We ran DFT (PBE) on tetragonal AuGaBi in No. 129 and found that its net magnetic moment μ is 0.00 Bohr magnetons per atom.
Experimentally, Ti5Sb3 (Pnma) has a volume of 19.00 Å³/atom (diffraction). When hexagonal Ti5Sb3 in No. 193 is calculated with DFT (PBE), the volume per atom is 19.1 Å³ per atom.
When orthorhombic BeFe2(SO4)F4 in No. 38 is calculated with r²SCAN+U, the ΔEf is -2.32 eV per atom.
When rhombohedral CaTa2N2 in No. 166 is calculated with r2SCAN meta-GGA, the net magnetic moment μ is 0.00 Bohr magnetons per atom.
When KBaSeF in P4/nmm is calculated with HSE06 hybrid DFT, the ΔEf is -2.41 eV per atom.
When rhombohedral SrLa6Zr6F44 in No. 146 is calculated with PBE0, the volume per atom is 19.8 Å³ per atom.
When Sr3NiPtO6 in R-3c is calculated with r²SCAN+U, the ΔEf is -2.22 eV per atom.
We ran r2SCAN meta-GGA on Ti3Fe17 in I4/mcm and found that its ΔEf is 0.21 eV per atom.
When Ca2CoFeO6 in P-1 is calculated with HSE06 hybrid DFT, the maximum local magnetic moment is 2.92 μB, the Js is 0.78 T and the energy by which FM order is favored over the best competing order is 29 meV per magnetic atom.
When monoclinic YPI in No. 14 is calculated with rVV10, the crystal density is 4.37 g/cc.
We ran r²SCAN+rVV10 on Ag3SbS3 in Cc and found that its net magnetic moment μ is 0.00 Bohr magnetons per atom.
As measured, Ba2MnTeO6 (Fm-3m) has an ordered moment of 4.34 μB (for Mn, 2.1 K, neutron powder diffraction). When Ba2MnTeO6 in Fm-3m is calculated with HSE06 hybrid DFT, the maximum local magnetic moment is 4.25 μB, the Js is 0.00 T and the energy by which FM order is favored over the best competing order is -23 meV per magnetic atom.